Calculated properties

cesium trichlorogermanate in P2₁/m by HSEsol -> V/N 33.5 Å^3/atom
CrS in R-3 by r²SCAN+rVV10 -> V/N 19.0 Å^3/atom; vs experiment: CrS (P63/mmc): volume 14.81 Å³/atom (diffraction)
Li₃GdCl₆ in C2 by r²SCAN+rVV10 -> V/N 21.8 Å^3/atom
B-type AlP3O9 in P21/c by r²SCAN+rVV10 -> V/N 13.9 Å^3/atom; vs experiment: volume 13.98 Å³/atom (296 K, diffraction)
Tl₄SnTeS₂ in I4/mcm, spin-unpolarized by r2SCAN -> V/N 29.1 Å^3/atom
BaRu₂O₅F₂ in C2 by r2SCAN -> V/N 13.8 Å^3/atom
CeHgAsN in P4/nmm by r2SCAN -> V/N 19.7 Å^3/atom
VBrCl in P3m1 by r²SCAN+rVV10 -> V/N 23.1 Å^3/atom
Ca13Ni2Zn2 in Immm by r2SCAN -> V/N 32.8 Å^3/atom
Cr2VWO8 in C2/m by PBE+U -> V/N 10.6 Å^3/atom
AuTcF₇ in P1̄ by r²SCAN+rVV10 -> V/N 14.3 Å^3/atom
EuB₂O₃F₂ in Pnc2 by r2SCAN -> V/N 9.7 Å^3/atom
Mn₂FeCl₆ in Pnnm by HSE06+D3 -> V/N 21.1 Å^3/atom
NaGeN in P6₃mc by PBE -> V/N 14.6 Å^3/atom
thallium monofluoride in Cmcm by PBE -> V/N 26.2 Å^3/atom; vs experiment: TlF (Pma2): volume 20.52 Å³/atom (diffraction)
NaAc₃SnS₇ in P6₃ by r²SCANh -> V/N 25.8 Å^3/atom
MnCoRhGe in F4̄3m by r2SCAN -> V/N 12.8 Å^3/atom
LiBC₂O₆ in C2 by PBE0 -> V/N 10.9 Å^3/atom
MgCrN₂ in R3̄m by r2SCAN -> V/N 9.2 Å^3/atom
CuFeSeS in C222 by r2SCAN -> V/N 20.5 Å^3/atom
CoNi₃B₂ in Fmm2 by r2SCAN -> V/N 8.6 Å^3/atom
Rb2La2Ti3O10 in I4/mmm by r²SCAN+rVV10 -> V/N 13.5 Å^3/atom
dilithium selenide in Pnma by r2SCAN -> V/N 16.7 Å^3/atom; vs experiment: Li2Se (Fm-3m): volume 18.05 Å³/atom (diffraction)
CoPt in Pnma by PBE -> V/N 13.5 Å^3/atom; vs experiment: CoPt (P4/mmm): volume 13.34 Å³/atom (diffraction)
Ca5La3As6 in R3 by r2SCAN -> V/N 26.8 Å^3/atom
ScGa(BO₃)₂ in R3̄ by PBE -> V/N 9.6 Å^3/atom
scheelite-type hafnium(IV) silicate by HSE06 -> V/N 9.7 Å^3/atom; vs experiment: HfSiO4 (I41/amd): volume 10.73 Å³/atom (diffraction)
InCrF₆ in R3̄ by r²SCAN+U -> V/N 13.1 Å^3/atom
Cs₂AgF₆ in Cmc2₁ by r²SCAN+rVV10 -> V/N 18.8 Å^3/atom
Y₂Ir₃Si₅ in Ibam by PBE -> V/N 16.7 Å^3/atom
Th₂AlH₄ in I4/mcm by r2SCAN -> V/N 13.6 Å^3/atom
Mo₂TeBr₅ in C2/m by r²SCAN+D4 -> V/N 28.7 Å^3/atom